DFT results

KNbO$_{3}$ (potassium niobium oxide) (Fd-3m), Zr incorporated on the Nb sublattice, 1 of 8 replaced; BEEF-vdW; calculated largest gap near E$_{F}$: 2.612 eV; calculated E$_{LUMO}$ − E$_{HOMO}$: 0.000 eV
Ca$_{2}$CdSbBi (Cmc2$_{1}$), neutral Cd monovacancy, simulation box of 30 atoms; HSE06; calculated largest gap near E$_{F}$: 0.446 eV; calculated E$_{LUMO}$ − E$_{HOMO}$: 0.000 eV
Sr$_{4}$SSe$_{3}$ (P2/c); GW (G0W0 from r²SCAN); calculated largest gap near E$_{F}$: 3.538 eV; calculated E$_{LUMO}$ − E$_{HOMO}$: 3.538 eV
Pb$_{5}$Mg$_{2}$S$_{4}$Se$_{3}$ (R3m), neutral Se self-interstitial, simulation box of 42 atoms; HSE06; calculated largest gap near E$_{F}$: 0.877 eV; calculated E$_{LUMO}$ − E$_{HOMO}$: 0.877 eV
AlIn$_{3}$P$_{3}$As (Cm), neutral In-on-Al antisite defect (next to 3 As and 1 P), simulation box of 32 atoms; HSE12; calculated largest gap near E$_{F}$: 1.874 eV; calculated E$_{LUMO}$ − E$_{HOMO}$: 1.874 eV
CsB3H8 (Cmcm), neutral Cs vacancy, 72-atom cell; r²SCAN+rVV10; calculated largest gap near E$_{F}$: 4.978 eV; calculated E$_{LUMO}$ − E$_{HOMO}$: 0.686 eV
GaTaO$_{4}$ (gallium tantalate) (Cmmm), N incorporated on the O sublattice (next to 1 Ga and 2 Ta), 1 of 16 replaced; r²SCAN+D3(BJ)-ATM; calculated largest gap near E$_{F}$: 1.293 eV; calculated E$_{LUMO}$ − E$_{HOMO}$: 1.293 eV [measured: undoped GaTaO4 (P2/c): band gap = 4.61 eV (powder, diffuse reflectance)]
Si$_{4}$Ge$_{3}$Sn (Cmm2); HSE06; calculated largest gap near E$_{F}$: 0.618 eV; calculated E$_{LUMO}$ − E$_{HOMO}$: 0.618 eV